Simulation summary

Calculations on C$_{3}$SiTaTi (P3m1) with r²SCAN yield a crystal density of 6.446 g/cm3, a mean distance to the closest neighbouring atom of 1.971 Å, a lattice parameter a of 3.248 Å, a lattice parameter c of 8.261 Å and an average distance from the Ta site to its 4 nearest neighbors of 2.056 Å.

With r²SCAN, we obtain for KMgSb (P4/nmm) a V/N of 32.0 A^3/atom. In the lab, it shows a volume of 31.65 Å³/atom (diffraction).

With r²SCAN, we obtain for Mg$_{6}$O$_{8}$Ti (Fm$\bar{3}$m) (uniaxial [001] strain of +0.75%) a frequency of the lowest Γ-point optical mode (negative values denote imaginary frequencies) of 192.3 cm⁻¹.

With PBEsol, we obtain for CsKCd2As2 (P-3m1) (remark: without LO-TO splitting) a highest Γ-point phonon frequency of 190 cm⁻¹.

With r²SCAN, we obtain for Ag$_{2}$Sb (Fm$\bar{3}$m) (fixed Rh$_{2}$Sb cell) a calculated E$_{gap}$ of 0.00 eV.

Calculations on BiO$_{4}$Sc (P2/c) with PBEsol yield a V/N of 12.6 A^3/atom.

With PBEsol, we obtain for Ru$_{4}$TiV$_{3}$ (P4/mmm) a frequency of the lowest Γ-point optical mode (negative values denote imaginary frequencies) of 109.6 cm⁻¹.

Calculations on GeO$_{4}$Ti (Cc) (+2% isotropic strain within the (100) plane) with SevenNet-0 (machine-learned potential) yield a strain energy E$_{s}$ of 1.356 meV per atom and an average of the two in-plane principal stresses (tension taken as positive) of 0.685 GPa.

With HSE06, we obtain for Al$_{6}$Si$_{5}$ (R$\bar{3}$c) ((0001)-plane biaxial strain: -2.4%, cell clamped out of plane) (remark: without LO-TO splitting) a highest Γ-point phonon frequency of 473 cm⁻¹.

Calculations on Ti3RuPd4 (P4/mmm) with OFR2 yield a density of states within about 0.2 eV of the Fermi energy of 0.523 states/eV per atom.

With PET-OMat-S (machine-learned potential), we obtain for AsCaSiZn$_{2}$ (I4mm) (remark: without LO-TO splitting) a highest Γ-point phonon frequency of 279 cm⁻¹.

Calculations on At$_{8}$Cd$_{3}$Zn (P$\bar{3}$m1) with r²SCAN+D3(BJ) yield a calculated E$_{gap}$ of 1.80 eV.